DFT results

AM05 run on RbCuAlN2 (space group P-4m2), +0.5% biaxial strain in the (001) plane finished: density of states within about 0.2 eV of the Fermi level = 0.575 states/eV per atom, spin polarisation near the Fermi level = 20.44 %, largest spin moment on one atom = 0.216 μB
PBE run on AuCuSn (space group I4/mmm) finished: formation energy = -0.11 eV per atom
HSE06 run on sphalerite-type CdTe finished: calculated smallest direct gap = 1.175 eV; vs measured: band gap = 1.5 eV (bulk)
PET-OMAD-S (machine-learned potential) run on Li2AuAgCd4 (space group R3m) finished: lowest optical phonon at the zone centre (negative if imaginary) = 46.60 cm⁻¹
HSE06 run on Al7P2As5 (space group R3m) finished: calculated band gap = 2.04 eV
rev-vdW-DF2 run on Ge2NbAsTe5 (space group P3m1) finished: volume = 26.8 Å³ per atom
GLLB-SC run on Ba3SnTi2O9 (space group P4/mmm), at 15 GPa (remark: doubtful) finished: hole mass (harmonic mean over directions) = 1.539 m_e
r2SCAN run on B1 HfN, -1% biaxial strain in the (001) plane finished: density of states within about 0.2 eV of the Fermi level = 0.286 states/eV per atom, mean Fermi velocity = 11.34 10⁵ m/s
PBEsol run on PbH2 (space group Pnma) finished: formation energy = 0.36 eV per atom
PBEsol run on ZrSeTe, two-dimensional crystal, -1% uniaxial strain in its plane, at right angles to a shortest lattice vector finished: work function = 4.94 eV
PBE0 run on monoclinic ZrO2 (space group P21/c) finished: calculated band gap = 6.00 eV; vs measured: band gap = 5.5 eV
PBE run on PbHg3Se2Te2 (space group R3m) finished: volume = 28.1 Å³ per atom
PBE run on Al3As2Sb (space group P3m1) finished: hole mass (harmonic mean over directions) = 0.217 m_e, shear modulus (Hill average) = 34.98 GPa, Young's modulus (Hill average) = 87.73 GPa, elastic constant C11 = 111.2 GPa, elastic constant C12 = 35.32 GPa
PBEsol run on WMoO6 (space group P4cc), +1.5% uniaxial strain along [001] finished: mean transverse strain = -0.225 %
r2SCAN run on InGaSeTe (space group Ima2), -1.2% biaxial strain in the (001) plane finished: calculated band gap = 0.65 eV
PET-OMAD-S+D3(BJ) (machine-learned potential) run on Ga3PAsSb (space group Imm2) finished: formation energy = -0.20 eV per atom
PET-OMAD-S (machine-learned potential) run on LiPd2Zn (space group Fm-3m) finished: volume = 13.2 Å³ per atom
PET-OMat-S (machine-learned potential) run on CaMgHf2P4 (space group P4/mmm), +4.5% shear strain between [110] and [001] finished: energy relative to the unstrained cell = 5.580 meV/atom, shear stress = 2.072 GPa
PBE run on cubic WC finished: volume = 10.4 Å³ per atom; vs measured: WC (P-6m2): volume = 10.38 Å³/atom (300 K, diffraction)
PBE run on AgNbO3 (space group R-3), on the lattice of NaNbO3 finished: calculated smallest direct gap = 2.401 eV; vs measured: unstrained AgNbO3 (Pbcm): band gap = 2.8 eV (polycrystal, UV-vis absorption)
PBE+U run on SrCaVO4 (space group I4mm) finished: density of states within about 0.2 eV of the Fermi level = 0.229 states/eV per atom, spin polarisation near the Fermi level = 100 %, largest spin moment on one atom = 1.060 μB
PBE+D3(BJ) run on In2SeS (space group P-6m2), -1.6% biaxial strain in the (0001) plane finished: electron effective mass = 0.12 electron masses
PBEsol run on NaLi7O4 (space group Cm), +0.5% biaxial strain in the (010) plane finished: lattice constant a = 11.40 Å, lattice constant b = 3.289 Å, lattice constant c = 5.826 Å, density = 2.095 g/cm³, mean distance to the nearest neighbour = 1.950 Å, shortest distance from O to its first shell of neighbours = 1.873 Å
PBE run on HfTiNbN3 (space group P3m1) finished: volume = 10.7 Å³ per atom
HSE06 run on tetragonal GeO2 finished: calculated band gap = 3.30 eV; vs measured: band gap = 4.68 eV (rutile, 10 K, optical absorption)
r2SCAN run on Ni2InBi (space group Pmn21), +3.6% uniaxial strain along [010], other dimensions held finished: density of states within about 0.2 eV of the Fermi level = 0.599 states/eV per atom
GW (G0W0 from PBEsol) run on cubic SrF2 finished: calculated smallest direct gap = 10.11 eV
PBEsol run on 15R-SiC, -1% biaxial strain in the (0001) plane finished: hole mass (harmonic mean over directions) = 0.721 m_e, energy relative to the unstrained cell = 3.941 meV/atom, mean in-plane stress, positive in tension = -6.222 GPa; vs measured: SiC (6H, P63mc): hole mass = 1 m_e (p-type, Hall measurements)
PBEsol run on Ir3Co (space group Cmmm), +0.75% biaxial strain in the (001) plane finished: density of states within about 0.4 eV of the Fermi level = 1.204 states/eV per atom, largest spin moment on one atom = 1.368 μB, energy relative to the unstrained cell = 3.242 meV/atom, mean in-plane stress, positive in tension = 5.161 GPa
LDA run on InCrO3 (space group R3c) finished: largest spin moment on one atom = 2.612 μB; vs measured: InCrO3 (Pnma): ordered moment = 2.5 μB (for Cr, at 1.5 K, by neutron diffraction, on a polycrystal)
WC run on MnAuP (space group P-62m) finished: magnetic moment = 1.31 μB per atom
PBE run on L11 PtCu finished: mean Fermi velocity = 7.288 10⁵ m/s